Calculated properties

Crystal, Symmetry, Case, Method, Calculated bandgap [eV], expt.
brucite-type H2CdO2, -, +0.5% isotropic strain within the (0001) plane, GW (G0W0@PBE), 3.47, "H2CdO2 (P-3m1): band gap = 4.45 eV (nanostructure, 40 nm, optical absorption)"
PtPdSe2S2, -, "sheet, uniaxial ε = +0.5% along the shortest lattice translation", HSE06@PBE, 2.13, -
YLuO3, P6_3/mmc, -2.4% [0001] uniaxial strain, PBE0@PBE, 5.76, -
cubic perovskite PbSnO3, Pm-3m, at 6 GPa, GW (G0W0@PBE), 2.77, "PbSnO3 (Fd-3m) at ambient pressure: band gap = 2.8 eV (powder, UV-vis diffuse reflectance)"
Sc2GaAlO6, Cm, -, PBEsol, 2.81, -
Au4Ag5Sn3, P3m1, -, PW91, 0.00, -
Cu2Ti3TeP6O24, R3, +3% isotropic strain within the (0001) plane, r2SCAN, 0.81, -
In2SeS, P-6m2, -, PBE0@PBE, 1.74, -
Ga3AlAs4, Cm, +4.5% [001] uniaxial strain, HSE06@PBE, 1.16, "Ga0.75Al0.25As (alloy, F-43m): band gap = 1.81 eV (film, 300 K, direct, reflectivity)"
CdZnCl4, C2/m, -, HSE06@PBE, 4.96, -
Na6SbPTe8, Amm2, -, HSE06, 0.44, -
Al2PAs, Pmn21, -0.8% biaxial strain in the (001) plane, SCAN, 2.03, -
CuOsCa2O6, Fm-3m, fixed LiOsCa2O6 cell, r2SCAN, 0.00, -
ZnAl6SiN8, Pm, "+1.5% biaxial strain in the (010) plane, other dimensions held", HSE06@PBE, 4.61, -
GeSiN2O, P2_1, -3% isotropic strain within the (100) plane, GLLB-SC, 6.12, -
delafossite copper indium oxide, -, -, PBEsol, 0.36, -
CdI2-type stannic selenide, -, -, GW (G0W0@PBE), 0.80, "band gap = 1.0 eV (1T layered hexagonal (trigonal), optical absorption)"
Ga2Al2P3As, Amm2, "[001], [010] shear strain component = +1.8%", HSE06@PBE, 1.99, -
Ru2PtAgAl4, R-3m, -, RPBE, 0.00, -
WPt3, I4/mmm, -0.75% isotropic strain within the (001) plane, PBE, 0.00, -
Ba2YInSe5, Cmc2_1, +0.5% isotropic strain within the (001) plane, HSE06@PBE, 1.98, "unstrained Ba2YInSe5 (Cmc21): band gap = 2.31 eV (powder, diffuse reflectance)"
Zn3S2Se, Imm2, -, PBE0@PBE, 3.65, -
Al2O3 (aluminum(III) oxide), R-3, -, GW (G0W0@PBE), 8.62, Al2O3 (R-3c): band gap = 8.8 eV
HfRu2NiSi4, Pm, -, WC, 0.00, -